Simulation summary

formula, space group, case, expt., functional, remark, result
copper tantalum sulfide (CuTaS3), Pnma, "(001) slab, 5.8 Å film", -, PBEsol, -, average nearest-neighbour interatomic distance 2.254 Å; slab thickness d between the centres of the outermost atoms 3.784 Å; shortest interatomic distance 2.241 Å
intermetallic NiIn2, I4/mcm, -, -, PET-OMat-S (machine-learned potential), -, V/N 19 Å³ per atom
GaAl5As4Sb2, P1, "neutral Ga-on-Sb antisite (next to 3 Al and 1 Ga), 24-atom cell, from the pure elements", -, PBEsol, doubtful, energy of formation 1.5 eV
AlAsBSb, R3m, "neutral interstitial H atom (H_i), 28-atom cell", -, PBE, -, net spin magnetisation per cell 1 μB; maximum site-projected spin moment 0.223 μB
alpha-dicobalt silicide(001), -, 13.9 Å film, -, PBEsol, -, D(E) averaged from about 0.2 eV below to about 0.2 eV above E_F 0.986 states/eV per atom; spin polarisation near the Fermi level -17.75 %; maximum site-projected spin moment 1.120 μB
aluminium oxide, R3m, "substitutional Zn impurity at the Al site (Zn_Al) (6-fold site), 1 in 14", -, r²SCAN, -, ΔE_sub 5.7 eV
tetragonal hafnium dioxide(100), -, 8.9 Å film, -, RPBE, -, ionisation energy 4.9 eV
intermetallic FeCo3(111), Pm-3m, 6.0 Å film, -, vdW-DF-cx, -, work function Φ 4.9 eV
GePt2SiTi2, R3m, "neutral Si vacancy (V_Si), 24-atom cell, from the pure elements", -, PET-MAD-S 1.6+D3(BJ) (machine-learned potential), -, energy of formation 3.8 eV
Cl9Cs3P2, P-3m1, "substitutional As impurity at the P site (As_P), 1 in 4", -, BLYP, -, calculated widest gap in the density of states around E_F 2.235 eV; calculated energy of the lowest unoccupied state relative to the highest occupied state 2.235 eV
Ga3AlN4, P3m1, "neutral Ga interstitial, 32-atom cell", "Ga3AlN4 (alloy, P63mc): band gap 3.95 eV (film, 106 nm, 300 K, spectroscopic ellipsometry)", PBE, -, calculated widest gap in the density of states around E_F 1.010 eV; calculated energy of the lowest unoccupied state relative to the highest occupied state 0.000 eV
cadmium(II) chloride, P-4m2, -, -, PBE+D3(BJ), doubtful, c lattice constant 5.241 Å
NbPbS2, P63/mmc, "I substituting for S, 1 in 16", -, PBE, doubtful: it includes the strain energy of another functional's geometry, ΔE_sub 1.5 eV
BiS4SbSn, -, 2D sheet, -, r²SCAN, -, cell parameter a 3.998 Å; z_max − z_min of the atomic positions 9.933 Å
elemental mercury, Im-3m, -, Hg (P21/c): volume 45.13 Å³/atom (diffraction), PBE, -, V/N 29 Å³ per atom
ZnTe, F-43m, "(110) surface, 8.7 Å film", "bulk ZnTe (cubic, F-43m): band gap 2.26 eV (300 K)", HSE06, -, calculated smallest direct gap 2.602 eV